{"formula": "cubic SnS2", "sg": "#227", "xc": "SevenNet-l3i5 (machine-learned potential)", "Hill-averaged shear modulus GH [GPa]": 20.19, "modulus of elasticity (Hill average) [GPa]": 51.03, "elastic constant C11 [GPa]": 53.17, "elastic constant C12 [GPa]": 27.51, "elastic constant C44 [GPa]": 27.35, "νH": 0.264}
{"formula": "monoclinic LiScTe4", "sg": "#14", "xc": "DFT (PBEsol)", "remark": "doubtful", "Hill-averaged shear modulus GH [GPa]": 17.20, "modulus of elasticity (Hill average) [GPa]": 44.37, "νH": 0.290, "polycrystalline longitudinal sound velocity [km s⁻¹]": 3.234, "transverse acoustic velocity vT in polycrystalline form [km s⁻¹]": 1.758, "Debye temperature (elastic) [K]": 192.4}
{"formula": "cubic Ta4SiC3", "sg": "#221", "xc": "MACE-MPA-0 (machine-learned potential)", "Hill-averaged shear modulus GH [GPa]": 188.9, "modulus of elasticity (Hill average) [GPa]": 470.9, "maximum phonon frequency at Γ (simulation cell) [cm^-1]": 572.3, "νH": 0.247, "polycrystalline longitudinal sound velocity [km s⁻¹]": 6.519, "transverse acoustic velocity vT in polycrystalline form [km s⁻¹]": 3.780}
{"formula": "Pt4BiSb7", "sg": "R3", "xc": "PET-OMat-S (machine-learned potential)", "Hill-averaged shear modulus GH [GPa]": 48.20, "modulus of elasticity (Hill average) [GPa]": 124.8, "maximum phonon frequency at Γ (simulation cell) [cm^-1]": 181.1, "mixing enthalpy with respect to Pa-3 PtBi2 and Pa-3 PtSb2 [meV/atom]": 6.330, "νH": 0.295, "polycrystalline longitudinal sound velocity [km s⁻¹]": 3.933}
{"formula": "GeC7", "sg": "P-43m", "xc": "DFT (r2SCAN)", "Hill-averaged shear modulus GH [GPa]": 329.9, "modulus of elasticity (Hill average) [GPa]": 744.0, "ΔH_mix from the Fd-3m end members Ge and C [meV/atom]": 703.6, "νH": 0.128, "estimated Vickers hardness (empirical correlation) [GPa]": 49.81, "polycrystalline longitudinal sound velocity [km s⁻¹]": 13.02}
{"formula": "cubic K2AgInCl6", "sg": "#225", "xc": "DFT (PBEsol)", "Hill-averaged shear modulus GH [GPa]": 9.28, "modulus of elasticity (Hill average) [GPa]": 25.52, "elastic constant C11 [GPa]": 57.03, "elastic constant C12 [GPa]": 22.29, "elastic constant C44 [GPa]": 5.94, "νH": 0.374}
{"formula": "rhombohedral CdZrN2", "sg": "#166", "xc": "PET-MAD-S 1.6 (machine-learned potential)", "Hill-averaged shear modulus GH [GPa]": 80.56, "modulus of elasticity (Hill average) [GPa]": 210.4, "elastic constant C11 [GPa]": 375.8, "elastic constant C12 [GPa]": 115.4, "elastic constant C13 [GPa]": 95.73, "elastic constant C33 [GPa]": 281.4}
{"formula": "orthorhombic Hf3Zr3Al2N2", "sg": "#38", "xc": "PET-OMAD-S (machine-learned potential)", "Hill-averaged shear modulus GH [GPa]": 79.07, "modulus of elasticity (Hill average) [GPa]": 197.7}
{"formula": "GaSb-I", "xc": "PBE+D3", "remark": "doubtful", "Hill-averaged shear modulus GH [GPa]": 28.12, "modulus of elasticity (Hill average) [GPa]": 71.16, "elastic constant C11 [GPa]": 77.17, "elastic constant C12 [GPa]": 37.21, "elastic constant C44 [GPa]": 35.36, "νH": 0.265, "experiment": "shear modulus 34 GPa (polycrystal, 298 K), Young's modulus 88 GPa (zincblende, isotropic polycrystal average), C11 88.34 GPa (single crystal, 300 K), C12 40.23 GPa (single crystal, 300 K), C44 43.2 GPa (300 K), Poisson's ratio 0.3 (sphalerite)"}
{"formula": "monoclinic K2Y2S3O", "sg": "#6", "xc": "MACE-MPA-0 (machine-learned potential)", "Hill-averaged shear modulus GH [GPa]": 25.92, "modulus of elasticity (Hill average) [GPa]": 64.37, "maximum phonon frequency at Γ (simulation cell) [cm^-1]": 374.2, "mixing enthalpy with respect to R-3m KYS2 and R-3m KYO2 [meV/atom]": 52.75, "νH": 0.242, "polycrystalline longitudinal sound velocity [km s⁻¹]": 4.921}
{"formula": "rhombohedral In2AlGaZn2O8", "sg": "#160", "xc": "MACE-MPA-0+D3(BJ) (machine-learned potential)", "Hill-averaged shear modulus GH [GPa]": 56.52, "modulus of elasticity (Hill average) [GPa]": 151.9, "elastic constant C11 [GPa]": 234.6, "elastic constant C12 [GPa]": 129.0, "elastic constant C13 [GPa]": 118.1, "elastic constant C33 [GPa]": 263.3}
{"formula": "monoclinic Sb2STe2", "sg": "#11", "xc": "PET-MAD-S 1.6 (machine-learned potential)", "Hill-averaged shear modulus GH [GPa]": 12.18, "modulus of elasticity (Hill average) [GPa]": 30.47, "maximum phonon frequency at Γ (simulation cell) [cm^-1]": 250.7, "νH": 0.251, "polycrystalline longitudinal sound velocity [km s⁻¹]": 2.579, "transverse acoustic velocity vT in polycrystalline form [km s⁻¹]": 1.488}